Calculated properties

We ran r²SCAN on AgHF<sub>2</sub> in P6<sub>3</sub>/mmc, hexagonal (ε<sub>biax</sub> = +2.4% in the (0001) plane) and found that its theoretical energy band gap is 1.99 eV.
We ran TM on CsIBr<sub>6</sub> in P-1, triclinic (P1 starting geometry) and found that its theoretical energy band gap is 1.77 eV.
When BaAgNiAl5 in C2/m (+1.5% uniaxial strain along [010]) is calculated with GGA-PBEsol, the theoretical energy band gap is 0.00 eV.
We ran HSE on K₂TiFCl₄ in P4/mmm and found that its theoretical energy band gap is 2.69 eV.
We ran r2SCANh on CdHfF6 in P4/mmm (P4/mmm order with 33% unlike pairs) and found that its theoretical energy band gap is 0.86 eV.
When Mo<sub>5</sub>MgSe<sub>8</sub> in F-43m, cubic (keeping the MgCr<sub>5</sub>Se<sub>8</sub> lattice) is calculated with GGA-PBEsol (remark: doubtful: the gap is so narrow that the bands may be crossed or inverted), the theoretical energy band gap is 0.09 eV.
When Bi<sub>2</sub>SbS<sub>4</sub> in Imma, orthorhombic ([100] axis strained by +2%, remaining dimensions unchanged) is calculated with r²SCAN, the theoretical energy band gap is 0.00 eV.
When CuLi<sub>7</sub> in Fmmm, orthorhombic (keeping the Au<sub>7</sub>Cu lattice) is calculated with HSE, the theoretical energy band gap is 0.00 eV.
When FeKSe<sub>2</sub> in C2/c, monoclinic (ε<sub>biax</sub> = +0.75% in the (001) plane) is calculated with r²SCAN, the theoretical energy band gap is 1.06 eV.
When Sb<sub>2</sub>TeO<sub>6</sub> in Ccce, orthorhombic is calculated with HSE, the theoretical energy band gap is 2.17 eV.
When Pt<sub>5</sub>Mo<sub>3</sub> in Pbam, orthorhombic is calculated with LDA, the theoretical energy band gap is 0.00 eV.
When SiSb<sub>4</sub>Se<sub>7</sub> in P-3m1, trigonal is calculated with HSE (remark: doubtful), the theoretical energy band gap is 0.36 eV.
We ran LDA on V<sub>2</sub>W<sub>5</sub> in I4/mmm, tetragonal and found that its theoretical energy band gap is 0.00 eV.
We ran PBEsol+DMFT on Ga<sub>5</sub>FeRu<sub>4</sub> in P4/mmm, tetragonal and found that its theoretical energy band gap is 0.00 eV.
When HfCdO<sub>3</sub> in R-3, rhombohedral (keeping the ZnHfO<sub>3</sub> lattice) is calculated with HSE, the theoretical energy band gap is 5.21 eV.
When Pt<sub>2</sub>Nb<sub>3</sub> in P6<sub>3</sub>/mmc, hexagonal is calculated with vdW-DF-C09, the theoretical energy band gap is 0.00 eV.
We ran rev-vdW-DF2 on YCu3P2 in P-3m1 and found that its theoretical energy band gap is 0.00 eV.
We ran HISS on Y3Pd2Mg in P4/mmm (on the lattice of Y3Pd2Al) and found that its theoretical energy band gap is 0.00 eV.
When CS<sub>2</sub> in Cmce, orthorhombic (1.5 GPa) is calculated with rVV10, the theoretical energy band gap is 2.35 eV.
When ZrHf<sub>2</sub>Se<sub>6</sub> in R-3, rhombohedral is calculated with GW (G0W0@HSE06), the theoretical energy band gap is 1.39 eV.
When bcc U is calculated with HSE, the theoretical energy band gap is 0.00 eV. In experiments on it, the band gap is 0 eV (γ (bcc), a metal, no gap).
When C<sub>20</sub>H<sub>14</sub>S<sub>2</sub> in P2<sub>1</sub>/c, monoclinic (3 GPa) is calculated with DD-RSH-CAM, the theoretical energy band gap is 2.13 eV.
We ran SCAN+rVV10 on SnSiO<sub>4</sub> in P312, trigonal (ε<sub>biax</sub> = +3% in the (0001) plane) and found that its theoretical energy band gap is 2.55 eV.
We ran DD-r2SCANH on VRbCsF<sub>2</sub>Br<sub>4</sub> in I-4m2, tetragonal and found that its theoretical energy band gap is 4.26 eV.
When Cd<sub>2</sub>AgSbSe<sub>4</sub> in Cm, monoclinic is calculated with HSE, the theoretical energy band gap is 1.54 eV.
We ran WC on CsRbMgI4 in I4mm and found that its theoretical energy band gap is 2.63 eV.
When CdTeMoO<sub>6</sub> in P2<sub>1</sub>2<sub>1</sub>2, orthorhombic (keeping the CoTeMoO<sub>6</sub> lattice) is calculated with HSE, the theoretical energy band gap is 4.02 eV. In experiments on unstrained CdTeMoO6 (tetragonal, P-421m), the band gap is 3.59 eV.
When H₂TeNF₅ in P2₁ is calculated with DD-r2SCANH, the theoretical energy band gap is 6.98 eV.
When Sc<sub>10</sub>Sb<sub>3</sub>As<sub>5</sub>Te<sub>2</sub> in Amm2, orthorhombic is calculated with r2SCAN-L, the theoretical energy band gap is 0.00 eV.
We ran HISS+SOC on WTiRb<sub>2</sub>N<sub>4</sub> in I-4, tetragonal (ε<sub>biax</sub> = +1% in the (001) plane) and found that its theoretical energy band gap is 3.20 eV.
When RuI<sub>3</sub> in P6<sub>3</sub>/mcm, hexagonal (sheared by +3% between the [0001] and [1-100] axes) is calculated with HSE06+D3(BJ), the theoretical energy band gap is 0.00 eV.
When 1T-NbSe<sub>2</sub> ([11-20] axis strained by +2.4%, remaining dimensions unchanged) is calculated with HSE06+D3(BJ), the theoretical energy band gap is 0.00 eV. Experimentally, unstrained NbSe2 (P63/mmc) has a band gap of 0 eV (a metal, no gap).